Simulation summary

PtRu2 (P-6m2) was studied in PBEsol+DMFT, where its highest long-lived on-site d-electron moment in the paramagnetic (PM) phase equals 0.261 μ_B and its largest instantaneous d-electron local moment equals 1.616 μ_B.

As measured, BaO (Fm-3m) has a highest zone-centre phonon of 146 cm⁻¹ (infrared TO mode). NaCl-type baria was studied in rigid-ion Morse (force field) (remark: without LO-TO splitting), where its ω_max(Γ) equals 273 cm⁻¹.

ScS (P63/mmc) was studied in optB88-vdW, where its lowest zone-center optical phonon frequency (negative if imaginary) equals 205.1 cm⁻¹.

Within PBEsol, IrRh2V (Ama2) is found to have a bulk modulus B of 310 GPa.

Ru2YGeAs (I4mm) was studied in SG4, where its mean density of states in a window of roughly ±0.2 eV centred on E_F equals 0.365 states/eV per atom.

Within r2SCAN, MnCd3O4 (Pmmm) is found to have an a of 3.260 Å, a lattice constant b of 4.671 Å, a cell length c of 6.575 Å, a crystallographic density D_x of 7.565 g/cm3 and a mean nearest-neighbor separation of 2.281 Å.

Within PET-OMat-S (machine-learned potential), ordered In0.5Ga0.5As0.5P0.5 (P-4m2) (-0.75% strain applied along the [001] axis) is found to have a cell volume per atom of 25 Å³ per atom.

Within MACE-MPA-0 (machine-learned potential), Pt4Ta3 (I4/mmm) is found to have a lowest zone-center optical phonon frequency (negative if imaginary) of 62.06 cm⁻¹.

Within PET-OMat-S (machine-learned potential), SnGe2N4 (Imma) (+1% biaxial strain in the (010) plane) is found to have a lattice thermal conductivity at 300 K, averaged over x, y and z of 18.00 W m-1 K-1 and a directionally averaged lattice thermal conductivity at 300 K without isotope scattering of 18.72 W m-1 K-1.

Within HISS, TlBiSe2 (R3m) (remark: without LO-TO splitting) is found to have an ω_max(Γ) of 159 cm⁻¹.

ordered Hf0.5Zr0.5O2 (P2_1/m) (same cell size and shape as HfTiO4) was studied in HSE06, where its calculated bandgap equals 6.3 eV.

Within LAK, TlSbF6 (R-3m) is found to have a calculated bandgap of 4.9 eV.

AuInGeO4 (I-4) was studied in PBEsol (remark: without LO-TO splitting), where its ω_max(Γ) equals 717 cm⁻¹.

Within HISS+SOC, WTa3Hf2C6 (P-3m1) is found to have a calculated bandgap of 0.0 eV.

Within rVV10, CdClI (P3m1) is found to have a cell volume per atom of 31 Å³ per atom.

Al3PAs2 (Imm2) was studied in r2SCAN (remark: without LO-TO splitting), where its ω_max(Γ) equals 423 cm⁻¹.

PbF4 (Fdd2) (on the lattice of ZrF4) was studied in r2SCAN (remark: without LO-TO splitting), where its ω_max(Γ) equals 565 cm⁻¹.

Within PET-OMAD-S (machine-learned potential), Ba2Sb (Fm-3m) is found to have a ΔH_f of -0.8 eV atom⁻¹.

NiBaS3 (P6_3/mmc) was studied in r2SCAN, where its mean density of states in a window of roughly ±0.2 eV centred on E_F equals 0.158 states/eV per atom.

Within PBEsol, HfAsP (P4/nmm) is found to have a mean density of states in a window of roughly ±0.2 eV centred on E_F of 0.349 states/eV per atom, a G_H of 58.36 GPa, a Young's modulus E in the Hill approximation of 152.6 GPa, an elastic constant C11 of 200.3 GPa, an elastic constant C12 of 101.5 GPa and an elastic constant C13 of 79.36 GPa.

Within PET-OMat-S (machine-learned potential), Ga4P2AsSb (P-4m2) is found to have a ΔH_f of -0.3 eV atom⁻¹.

Hg2Zn3Se4Te (R3m) was studied in BEEF-vdW (remark: without LO-TO splitting), where its ω_max(Γ) equals 209 cm⁻¹.

Within PBEsol, RuBaAs2 (R-3m) (remark: doubtful) is found to have a Fermi-surface average of v_F of 3.151 10⁵ m/s.

HfNbMo3 (R3m) was studied in MACE-MPA-0 (machine-learned potential), where its bulk modulus B equals 244 GPa.